When AlRhTa₂O₈ in Imm2, no. 44 is calculated with HSE06@PBE, the calculated E_gap is 2.81 eV.

We ran PBE+D3(BJ) on the (0001) surface of beta-Ge3N4 in P63/m (6.2 Å film) and found that its electron affinity is 5.11 eV.

When vanadium substituting for Ti in lead zirconate titanate 50/50 in P4mm, no. 99 (1 of 4 replaced) is calculated with HSEsol, the calculated occupied-unoccupied gap is 2.881 eV, the total magnetization of the cell is 1 μB and the maximum local spin moment is 0.718 μB.

When Al₂Ga₂CO₄ in Cc, no. 9 is calculated with MACE-MPA-0 (machine-learned potential), the bulk modulus B0 is 96 GPa.

Experimentally, CuSbS2 (Pnma) has an optical gap of 1.5 eV (surface oxidised to antimony oxide, optical measurements). We ran HSE06 on the (100) surface of chalcostibite CuSbS2 in Pnma (6.0 Å film) (remark: doubtful: the step to a band edge, which was taken from another method's bands, may not hold here) and found that its calculated E_gap is 0.83 eV.

We ran PBEsol on a neutral In-on-As antisite (6-fold site) in Ca3In2As4 in Pnnm (36-atom cell) and found that its avg. 1NN radial relaxation around the defect (+ outward, − inward) is 0.103 Å and its greatest distance moved by any host atom is 0.412 Å.

Experiment gives ZnS (F-43m) a formation enthalpy of -206 kJ/mol (sphalerite, 298 K). When zinc-blende ZnS is calculated with PET-OMAD-S (machine-learned potential), the ΔEf is -0.83 eV atom⁻¹.

We ran r²SCAN on Ta₃MoSe₈ in Cm, no. 8 and found that its density of states within about 0.4 eV of the Fermi energy is 0.533 states/eV per atom.

When Al₅Cu₄Ni in C2/m, no. 12 is calculated with PBEsol, the calculated E_gap is 0.00 eV.

We ran r²SCAN on GST-124 in C2/m, no. 12 (remark: doubtful: the k-mesh, or the interpolation on it, may be too coarse) and found that its lattice constant a is 7.376 Å and its b-axis length is 4.339 Å.

We ran WC on Ga_Cd in MgCdTe₂ in R3m, no. 160 (1 of 7 replaced) (remark: doubtful) and found that its total magnetization of the cell is 0.230 μB and its maximum local spin moment is 0.049 μB.

When bulk VN (NaCl type, Fm-3m) is measured, the band gap is 0 eV (a metal, no gap). When the (112̄0) WC-type vanadium mononitride surface (5.5 Å thick) is calculated with PBE, the calculated E_gap is 0.00 eV.

We ran LDA on the (11-20) surface of InAl2BSb4 in R3m (4.2 Å film) and found that its mean nearest-neighbour (NN) spacing is 2.456 Å, its film thickness (nucleus to nucleus) is 3.011 Å and its shortest interatomic distance d_min is 2.164 Å.

As measured, SnSe (alpha phase, Pnma) has a band gap of 1.4 eV (few layers, film, 6 layers, 4.2 K, scanning tunneling spectroscopy). We ran HSE06@PBE on a 2D form of orthorhombic tin(II) selenide in Pnma, no. 62 (3-layer-thick film) (remark: doubtful: the k-points may have missed a band edge, or a crossing of bands) and found that its calculated E_gap is 1.20 eV.

We ran LAK on Rh₃Te₂ in Cmcm, no. 63 and found that its density of states within about 0.4 eV of the Fermi energy is 0.582 states/eV per atom.

In the lab, bulk BaS (NaCl structure, Fm-3m) shows a smallest direct gap of 3.94 eV (2 K, at X). We ran PBE0@PBE on the (110) NaCl-type barium sulphide surface (13.3 Å thick) and found that its calculated min. direct gap is 3.613 eV.